In experiments on Bi2SnTe4 (R-3m), the bulk modulus is 35 GPa (synchrotron powder XRD in a diamond anvil cell).
Q: What does r²SCAN+rVV10 give for Bi$_{2}$SnTe$_{4}$ (R-3m, No. 166)?
A: The bulk elastic modulus is 34 GPa.

Task: estimate the r²SCAN+rVV10 result for ZnGeSe$_{3}$ (C222, No. 21).
Answer: bulk elastic modulus 43 GPa